1. tetragonal LaC2(001) surface (space group I4/mmm), 16.3 Å thin film: DFT-LDA (remark: doubtful: it includes the strain energy of another functional's geometry) surface energy 1.1 J/m2
2. trigonal AlIn2AsSb2 (space group P3m1), Se on the Sb site (next to 1 Al and 3 In), sublattice concentration 1/8: DFT (r2SCAN) substitution energy -0.4 eV
3. trigonal Cu5Pt(10-10) surface (space group P-3m1), 4.5 Å thin film: DFT (PBEsol) density of states within about 0.2 eV of the Fermi level 0.394 states/eV per atom
4. trigonal Ti2HfN3 (space group P-3m1): DFT (PBEsol) density of states within about 0.4 eV of the Fermi level 0.358 states/eV per atom
5. rhombohedral Mg2SiSe6S (space group R3): DFT-LDA (remark: doubtful: it includes the strain energy of another functional's geometry) formation energy -0.5 eV/atom
6. monoclinic Al2CuTi3(001) surface (space group P2/m), 20.4 Å thin film: DFT (PBEsol) density of states within about 0.2 eV of the Fermi level 1.049 states/eV per atom, spin polarisation near the Fermi level 1.69 %, largest spin moment on one atom 0.768 μB
7. B1 ZnO: MACE-MPA-0 (machine-learned potential) volume 10 Å³/atom [expt.: ZnO (P63mc): volume 11.90 Å³/atom (298 K, diffraction)]
8. Al2GaSb3, film, in (11-20) orientation,, approximately 9 Å thick, {110} in cubic notation, with arsenic replacing the outermost antimony: PBE+D3(BJ) ionization potential 4.8 eV
9. trigonal Na2TeO3 (space group P-3): DFT (r2SCAN) density 4.090 g/cm³, mean distance to the nearest neighbour 2.055 Å, lattice constant a 5.753 Å, lattice constant c 6.277 Å, mean distance from Na to its 6 nearest neighbours 2.507 Å
10. rhombohedral GaCuAsBr(11-20) surface (space group R3m), 4.1 Å thin film: DFT (PBE) electron affinity 3.5 eV
11. ZnSe(110) surface, 7.9 Å thin film: revPBE theoretical band gap 2.1 eV [expt.: bulk ZnSe (F-43m): band gap 2.7 eV (bulk)]
12. rhombohedral Sn2NiPtHf2(11-20) surface (space group R3m), 4.4 Å thin film: DFT (PBEsol) surface energy 1.8 J/m2
13. rhombohedral ZnMgO2 (space group R-3m), Cl on the O site, biaxial ε∥ = +2.4% in (0001) ({111} in cubic indices), 1/14 substitution: DFT (r2SCAN) theoretical widest gap near the Fermi level 3.025 eV, theoretical gap between filled and empty levels 0.000 eV [expt.: ZnMgO2 (alloy, P63mc): band gap 4.5 eV (film)]
14. orthorhombic TiO2(001) surface (space group Pnma), 13.5 Å thin film: DFT (PBE) theoretical smallest direct gap 2.793 eV [expt.: bulk TiO2 (anatase, I41/amd): smallest direct gap 3.98 eV (experiment quoted from earlier work)]
15. Hf2Si, film, in (101) orientation,, approx. thickness 10 Å, Ga instead of the outermost Si: DFT (PBE) density of states within about 0.2 eV of the Fermi level 0.764 states/eV per atom
16. monoclinic In5P2AsSb2 (space group Cm), neutral Sb vacancy (site 1 of 2), 30 atoms per supercell: DFT (r2SCAN) mean outward shift of the defect site's first shell of neighbours -0.338 Å, largest shift of a host atom 0.608 Å
17. trigonal TiSSe (space group P3m1), 2D form, 3L: MS2 theoretical band gap 0.0 eV
18. V2WO8 (space group P2): DFT-LDA electron effective mass 0.64 m_e
19. InGaP2 (space group P3m1), (11-20) surface, 10.0 Å film: WC ionization potential 5.3 eV
20. lonsdaleite-type Sn(0001) surface, 3.8 Å thick hydrogen-passivated film: DFT (r2SCAN) ionization potential 5.0 eV
21. tetragonal AgLaSb2 (space group P4/nmm), neutral La vacancy, 32-atom supercell, referenced to the pure elements: vdW-DF2 (remark: doubtful: it includes the strain energy of another functional's geometry) formation energy 3.8 eV
22. rhombohedral Fe2O3 (space group R-3c): SevenNet-l3i5 (machine-learned potential) volume 10 Å³/atom [expt.: Fe2O3 (C2/c): volume 10.07 Å³/atom (293 K, diffraction)]
23. 2H-AuAlO2 (space group P63/mmc): AM05 (remark: doubtful: it includes the strain energy of another functional's geometry) formation energy -1.8 eV/atom
24. cubic GaAl3N4 (space group Pm-3m), S on the N site (next to 6 Al), sublattice concentration 1/16: DFT-LDA (remark: doubtful) net spin moment of the cell 0.005 μB, largest spin moment on one atom 0.000 μB
25. triclinic SiO2 (space group P1), neutral O vacancy (site 5 of 8), in the oxygen-rich limit, using a cell of 24 atoms: DFT-LDA (remark: doubtful: it includes the strain energy of another functional's geometry) formation energy 6.1 eV
26. CdO (space group Fm-3m), F substituting for O, 1 in 16: SevenNet-0 (machine-learned potential) substitution energy -0.8 eV
27. rhombohedral B2AsSb (space group R3m), neutral B vacancy (next to 3 As and 1 Sb), 28-atom supercell, referenced to the pure elements: DFT (PBEsol) formation energy 1.5 eV
28. orthorhombic Mo2TiSi6(001) surface (space group C222), 6.5 Å thin film: DFT (PBE) density of states within about 0.2 eV of the Fermi level 0.552 states/eV per atom
29. trigonal Nb3WTa2C3N3 (space group P31m): rev-vdW-DF2 volume 11 Å³/atom
30. MgCl2, 2D form: rSCAN ionization potential 8.0 eV
31. orthorhombic Al2Ga3As4Sb (space group Imm2), neutral antisite Ga on the Al sublattice (next to 2 As and 2 Sb), 30 atoms per supercell: DFT (PBE) mean outward shift of the defect site's first shell of neighbours 0.004 Å, largest shift of a host atom 0.015 Å
32. monoclinic NbAlHf4C6 (space group C2): DFT (PBE) density 10.48 g/cm³, mean distance to the nearest neighbour 2.265 Å, lattice constant a 5.590 Å, lattice constant b 9.711 Å, lattice constant c 5.603 Å, β of the conventional cell 109.3 °